Compound  Symmetry  Theory  Remark  Bulk modulus [GPa]  measured
Cd1 Hg1 S3 Zn1  Imm2  Stillinger-Weber (force field)  -  72  -
Al2 Nb3 Ru6 Ti1  P-3m1  PET-OMat-S (machine-learned potential)  -  217  -
Gd1 In2 O6 Y1  Cm  SevenNet-0 (machine-learned potential)  -  110  -
Eu3Zn6As4P2  C2/m  MACE-MPA-0 (machine-learned potential)  -  61  -
Se1 Te1 Zn2  P2  MACE-MPA-0 (machine-learned potential)  -  58  -
Cd5 Hg1 S3 Te3  P3m1  PET-OMat-S (machine-learned potential)  -  41  -
Al2 As1 In1 P2  P3m1  DFT-PBEsol  -  75  -
Ta5NbN6  P-62m  PET-MAD-S 1.6 (machine-learned potential)  -  277  -
Bi5SbSe3Te3  P3m1  GFN1-xTB (tight binding)  -  65  -
Co2 Pd1 Pt1  Pmmm  DFT-PBE  -  196  -
Au4 Ba1 O8 Sr1  I-4  MACE-MPA-0 (machine-learned potential)  -  83  -
AlGa3Sb4  P-43m  DFT-PBE  doubtful: the smearing may have much effect on the result  39  -
ScInAl4N6  Cm  PET-OMat-S+D3(BJ) (machine-learned potential)  -  177  -
Mg3 N6 Si2 Sn1  P31m  DFT-PBE  -  139  -
α-CuInSe2  -  DFT-PBE  -  53  bulk modulus 72 GPa (X-ray diffraction in a diamond anvil cell)
Ba2 Fe1 O6 Ta1  P4/mmm  PET-OMat-S (machine-learned potential)  -  142  -
Ag2 La1  Fd-3m  PET-OMAD-S (machine-learned potential)  -  71  -
Br3 Cs1 Sc1  Pm-3m  PET-MAD-S 1.6 (machine-learned potential)  -  30  -
MgZnCl4  C2/m  SevenNet-0+D3(BJ) (machine-learned potential)  -  22  -
Bi1 Sb1 Se1 Te2  C2/m  PET-OMAD-S+D3(BJ) (machine-learned potential)  -  45  -
Se1 Te1  P4/mmm  WC  -  50  -
Al2 Ga3 N6 Sc1  P3m1  DFT-PBE  -  170  -
CaSn3Se3S  Pm-3m  DFT-PBEsol  -  56  -
O8 Si1 Sn3  P2  rigid-ion Morse (force field)  -  215  -